DFT-LDA run on TiO2(B) [C2/m] finished: mean atomic volume = 12 Å³ per atom; vs measured: TiO2 (P42/mnm): volume 10.41 Å³/atom (diffraction)
PBE0 run on AlCuAsBr [I2₁2₁2₁], +1.6% (001) biaxial strain finished: theoretical band gap = 2.8 eV
PBE+D3(BJ) run on 3R-MoSe₂, +1.5% (0001) biaxial strain finished: frequency of the lowest Γ-point optical mode (negative values denote imaginary frequencies) = 166.7 cm^-1
AM05 run on Ni₆BSi₂ [P6̄2m], shear strain of +0.75% between the [11̄00] and [112̄0] directions finished: electronic density of states near the Fermi level (within about 0.2 eV) = 0.446 states/eV per atom
DFT (PBEsol) run on BaPO₂I [Cmcm] (remark: without LO-TO splitting) finished: highest Γ-point phonon frequency = 679 cm^-1
DFT (PBE) run on Al2PSb [R3m] finished: relative energy E_rel (reference: P4̄m2 ordering) = 14.81 meV per atom
r2SCAN meta-GGA run on SnTiPb₂O₆ [Pmm2] finished: electron effective mass = 0.66 m₀
LAK run on Al₂Sc₄GaN₇ [I4mm] finished: electron effective mass = 0.32 m₀
HSE03 run on MnPbCl₂I₂, freestanding sheet, biaxial in-plane strain ε = +1.2% finished: net spin moment = 0.8 Bohr magnetons per atom
DFT (PBEsol) run on 15R-ZnS [R3m], at 6 GPa finished: lattice parameter a = 3.700 Å, c-axis lattice parameter = 45.46 Å, ρ = 4.505 g/cc, mean nearest-neighbour (NN) spacing = 2.267 Å, shortest Zn nearest-neighbour distance = 2.266 Å, longest Zn bond length in the first coordination shell = 2.271 Å; vs measured: ZnS (15R, R3m) at ambient pressure: a = 3.82, c = 46.8 Å (hexagonal axes); ZnS (hexagonal, P63mc) at ambient pressure: density 4.089 g/cm³ (single crystal, 298 K)
GFN1-xTB (tight binding) run on ordered Ge₀.₅Si₂.₅N₄ [I4̄], uniaxially strained by +1.5% along [110] (remark: doubtful) finished: directionally averaged hole effective mass (harmonic mean) = 2.436 m₀
GFN1-xTB (tight binding) run on wurtzite BeTe [P6₃mc], [112̄0] axis strained by +1.5%, remaining dimensions unchanged finished: ΔE vs. the undeformed cell = 2.547 meV per atom, axial stress under uniaxial loading (tensile positive) = 2.502 GPa
DFT (PBE) run on NiOs₃Sb₃As₅ [Pm], -2% (001) biaxial strain finished: longest As bond length in the first coordination shell = 2.655 Å, (001) out-of-plane strain = 0.982 %
r2SCAN+rVV10 run on MoSTe [R3m] finished: mean atomic volume = 21 Å³ per atom
SevenNet-l3i5 (machine-learned potential) run on GaSc₂PAs₂ [P6̄m2] finished: ΔEf = -0.6 eV atom⁻¹
DFT (PBEsol) run on AlScB₂N₄ [Pm], [001] axis strained by -3%, remaining dimensions unchanged finished: mean nearest-neighbour (NN) spacing = 1.628 Å, shortest B nearest-neighbour distance = 1.489 Å, longest B bond length in the first coordination shell = 1.716 Å
PET-MAD-S 1.6 (machine-learned potential) run on AuCuSn8 [C222] finished: ΔEf = 0.1 eV atom⁻¹
PET-OMat-S (machine-learned potential) run on SnGaTa₆ [P6̄m2] finished: ΔEf = 0.0 eV atom⁻¹
PW91 run on ordered TaGe₀.₅Si₁.₅ [Amm2] finished: ΔEf = -0.3 eV atom⁻¹
DFT (PBEsol) run on Pb3CdTe4 [Imma] finished: mean atomic volume = 32 Å³ per atom
DFT (PBE) run on ordered Cd₀.₂₅Zn₀.₇₅S [Cm], under an applied pressure of 12 GPa (remark: without LO-TO splitting) finished: highest Γ-point phonon frequency = 383 cm^-1
rev-vdW-DF2 run on ordered Mg₀.₅Zn₀.₅Te [Amm2] finished: mean atomic volume = 28 Å³ per atom
PET-OMAD-S (machine-learned potential) run on Al₄PAs₂Sb [Cm] finished: ΔEf = -0.4 eV atom⁻¹
SevenNet-0+D3(BJ) (machine-learned potential) run on Au₂SO₄ [Fddd] finished: mean atomic volume = 17 Å³ per atom
DFT (PBEsol) run on CuYOS [Pmm2], +2.4% (001) biaxial strain (remark: doubtful) finished: (001) out-of-plane strain = -2.528 %
DFT-LDA run on Ag2BiSbO6 [R3] finished: lattice parameter a = 5.560 Å, c-axis lattice parameter = 15.01 Å, ρ = 7.963 g/cc, mean nearest-neighbour (NN) spacing = 2.074 Å
DFT (PBE) run on cubic perovskite BaMoO3 [Pm-3m], at 5 GPa finished: electronic density of states near the Fermi level (within about 0.2 eV) = 0.379 states/eV per atom
DFT (PBEsol) run on BaHfZn2 [P4/mmm], +1% uniaxial strain along [110] finished: lattice parameter a = 3.443 Å, c-axis lattice parameter = 7.675 Å, ρ = 8.152 g/cc, mean nearest-neighbour (NN) spacing = 2.964 Å, shortest Hf nearest-neighbour distance = 2.809 Å, longest Hf bond length in the first coordination shell = 2.823 Å
MACE-MPA-0 (machine-learned potential) run on C15 ZrFe2 [Fd-3m] finished: mean atomic volume = 15 Å³ per atom; vs measured: volume 14.83 Å³/atom (diffraction)
DFT (PBEsol) run on GaInSTe [Fmmm], under an applied pressure of 1 GPa finished: mean atomic volume = 25 Å³ per atom
r2SCAN meta-GGA run on V6PN2 [P312] finished: electronic density of states near the Fermi level (within about 0.2 eV) = 0.593 states/eV per atom
GFN1-xTB (tight binding) run on ordered AlP₀.₇₅As₀.₂₅ [Amm2], uniaxially strained by +1.2% along [010] finished: mean atomic volume = 22 Å³ per atom